DFT results

At the r²SCAN+rVV10 level, K4Hg2PoSe (space group R-3m, No. 166) shows a bulk modulus B_0 of 20 GPa. At the r2SCAN level, HfPt11B3 (space group P-6m2, No. 187) shows a bulk modulus B_0 of 243 GPa. At the r2SCAN level, Ba4O(O2)3 (space group C2/m, No. 12) shows a bulk modulus B_0 of 72 GPa. At the r2SCAN level, Ca2ZrO4 (space group Pbca, No. 61) shows a bulk modulus B_0 of 131 GPa. At the r²SCAN+rVV10 level, Pb2PtSn3O12 (space group P2/c, No. 13) shows a bulk modulus B_0 of 180 GPa. According to r2SCAN, LuFe2P2 (space group I4/mmm, No. 139) has a bulk modulus B_0 of 181 GPa. At the r²SCAN+U level, NiMnAl2O6 (space group P-1, No. 2) shows a bulk modulus B_0 of 232 GPa. As measured, LaGaO3 (Pnma) has a bulk modulus of 165 GPa (second-order Birch-Murnaghan fit to published V-P data). According to r²SCAN+U, orthorhombic LaGaO3 (space group Pnma) has a bulk modulus B_0 of 180 GPa. At the r2SCAN level, ThNi (space group Cmcm, No. 63) shows a bulk modulus B_0 of 83 GPa. According to r²SCAN+U, Zn2Ni11O13 (space group Immm, No. 71) has a bulk modulus B_0 of 209 GPa. According to r²SCAN+U, K3MoO5 (space group C2/c, No. 15) has a bulk modulus B_0 of 26 GPa. At the r2SCAN level, Cs2AgGe3Sb (space group P213, No. 198) shows a bulk modulus B_0 of 26 GPa. At the r2SCAN level, Ba4Zn2O (space group P4/nmm, No. 129) shows a bulk modulus B_0 of 23 GPa. Experiment gives GeS (Pnma) a bulk modulus of 40.7 GPa (alpha-SnS type). According to r²SCAN+D4, alpha-germanium(II) sulfide has a bulk modulus B_0 of 30 GPa. According to r2SCAN, Sc9Co4Ga2Si (space group P4/mmm, No. 123) has a bulk modulus B_0 of 83 GPa. At the r2SCAN level, Rb2PdH4 (space group P42/mnm, No. 136) shows a bulk modulus B_0 of 14 GPa.